Simulation summary

Calculations on NbC2O4 in P-1 with r2SCAN+rVV10 yield a computed band gap of 2.07 eV.

With HSE, we obtain for K3MoO3(PO4) in C2/m a computed band gap of 4.90 eV.

With r²SCAN, we obtain for Ba8RhBi in R-3 a density of 4.21 g/cm³, an energy above competing phases of 97 meV/atom, a cohesive energy of 2.72 eV/atom and a states at Fermi level of 0.64 per eV per atom.

With r²SCAN, we obtain for Ba2GaAs2I in P-4m2 a computed least direct gap of 0.12 eV.

With GGA-PBE, we obtain for BaAu2Bi2 in Cmmm a net magnetic moment of 0.00 μB per atom.

Calculations on Os2Pt in R-3m with time-dependent r2SCAN yield a main peak of electron energy loss by TDDFT of 32.8 eV.

With r²SCAN, we obtain for SrRh6As4 in P-6m2 a width of the hyperbolic range of photon energy of 0.00 eV, a chroma C* of 3, a lightness L* of 77, a redness a* of -3, a yellowness b* of 0.00 and a least plasma energy over polarisations of 3.00 eV.

With r2SCAN+rVV10, we obtain for LiBr·H2O in Pmma a volume of 12.5 Å³ per atom. Measurements on LiH2BrO (Cmcm) find a volume of 12.80 Å³/atom (diffraction).

Calculations on NbTcSb in I4/mmm with r²SCAN yield a formation energy of -0.10 eV per atom.

Calculations on defect chalcopyrite Hg2GeSe4 with HSE yield a volume of 27.4 Å³ per atom. In the lab, it shows a volume of 25.87 Å³/atom (150 K, diffraction).

Calculations on PbSnCl2F2 in Pmn21 with r2SCAN+rVV10 yield a volume of 20.4 Å³ per atom.

Calculations on TiTc5 in P-62m with a learned potential, on a structure that the potential relaxed and DFT didn't yield a volume by a learned potential, on a structure that it relaxed and DFT didn't of 14.49 Å³ per atom, a formation energy by a learned potential, on a structure that it relaxed and DFT didn't of 0.025 eV per atom and an energy above rivals by a learned potential, on a structure that it relaxed and DFT didn't of 211 meV per atom.